| Compound | Symmetry | Case | experiment | Method | Mean atomic volume [Å³/atom] |
|---|---|---|---|---|---|
| CaMgF4 | Cmcm, orthorhombic | - | - | PET-MAD-S 1.6+D3(BJ) (machine-learned potential) | 13 |
| Rb4HfPtBr12 | P-3m1 | - | - | SevenNet-0 (machine-learned potential) | 37 |
| Au3Ag4In5 | Cm, monoclinic | -1.5% equibiaxial strain in (010) | - | DFT (PBEsol) | 19 |
| Hf3ZrO8 | P-4m2 | - | - | r2SCAN+rVV10 | 11 |
| Si2GeO6 | C222, orthorhombic | external pressure of 5 GPa | - | rigid-ion Morse (force field) | 14 |
| alpha-SnO | P4/nmm | -1.6% biaxial strain in the (001) plane | unstrained SnO (P4/nmm): volume = 18.13 Å³/atom (296 K, diffraction) | DFT (LDA) | 16 |
| Pb2LaBiO6 | P4/mmm | - | - | SevenNet-0 (machine-learned potential) | 18 |
| CuGaW2O8 | P2, monoclinic | +1% equibiaxial strain in (010) | - | PET-OMat-S+D3(BJ) (machine-learned potential) | 11 |
| rock-salt HfC | Fm-3m | -1% uniaxial strain along [001] | - | DFT (PBEsol) | 12 |
| Hf2S2SeTe | P3m1, trigonal | +2.4% equibiaxial strain in (0001) | - | PBE+D3(BJ) | 25 |
| FePd3Co3Al | P-4m2, tetragonal | - | - | PET-OMat-S (machine-learned potential) | 13 |
| Ru5Co | P-6m2 | - | - | SevenNet-0 (machine-learned potential) | 13 |